{"compound": "magnesium cadmium zinc oxide (MgCdZnO3)", "space_group": "P3m1, #156", "system": "-0.5% (0001) biaxial strain", "method": "DFT-r2SCAN", "volume per atom [Å^3/atom]": 13.2}
{"compound": "TaCo2", "space_group": "I4/mmm", "system": "at 9 GPa", "method": "EAM (force field)", "volume per atom [Å^3/atom]": 12.2, "expt.": "TaCo2 (Fd-3m) at ambient pressure: volume 12.59 Å³/atom (diffraction)"}
{"compound": "hafnium tin oxide (HfSnO4)", "space_group": "Cmmm, #65", "method": "PET-MAD-S 1.6+D3(BJ) (machine-learned potential)", "volume per atom [Å^3/atom]": 12.2}
{"compound": "SSeSn4Te2", "space_group": "P2/m, #10", "method": "DFT-PBE", "volume per atom [Å^3/atom]": 29.2}
{"compound": "vanadium tantalum oxide (VTaO4)", "space_group": "Cmmm, #65", "system": "-1% (100) biaxial strain", "method": "PET-OMat-S (machine-learned potential)", "volume per atom [Å^3/atom]": 11.3}
{"compound": "FeSi-type RuSi", "space_group": "P213", "method": "TPSS", "volume per atom [Å^3/atom]": 13.0}
{"compound": "B3Ga3N4P2", "space_group": "P3m1, #156", "system": "external pressure of 3 GPa", "method": "rev-vdW-DF2", "volume per atom [Å^3/atom]": 11.3}
{"compound": "W4Mo3 intermetallic", "space_group": "Fmmm, #69", "system": "-0.5% (001) biaxial strain", "method": "EAM (force field)", "volume per atom [Å^3/atom]": 15.8}
{"compound": "LaAu intermetallic", "space_group": "Cmcm, #63", "system": "external pressure of 1 GPa", "method": "DFT-PBEsol", "volume per atom [Å^3/atom]": 26.2}
{"compound": "rhombohedral NaNbO3", "space_group": "R3c, #161", "method": "DFT-r2SCAN", "volume per atom [Å^3/atom]": 12.0, "expt.": "volume 11.93 Å³/atom (84 K, diffraction)"}
{"compound": "As4In5N", "space_group": "R3m, #160", "method": "GFN1-xTB (tight binding)", "volume per atom [Å^3/atom]": 25.3}
{"compound": "Ta2VC3", "space_group": "Immm", "system": "+2.4% biaxial strain in the (001) plane", "method": "DFT-r2SCAN", "volume per atom [Å^3/atom]": 10.9}
{"compound": "tungsten palladium silicide (WPdSi)", "space_group": "Cm, #8", "method": "DFT-PBEsol", "volume per atom [Å^3/atom]": 14.3}
{"compound": "rhombohedral Al4C3", "space_group": "R-3m", "system": "+1% uniaxial strain along [0001]", "method": "PBE+D3(BJ)", "volume per atom [Å^3/atom]": 11.6, "expt.": "unstrained Al4C3 (R-3m): volume 11.42 Å³/atom (diffraction)"}
{"compound": "NbW intermetallic", "space_group": "Cmmm, #65", "method": "MACE-MPA-0 (machine-learned potential)", "volume per atom [Å^3/atom]": 17.0}
{"compound": "Sc2GaAlN4", "space_group": "Pmm2", "method": "PET-MAD-S 1.6 (machine-learned potential)", "volume per atom [Å^3/atom]": 11.8}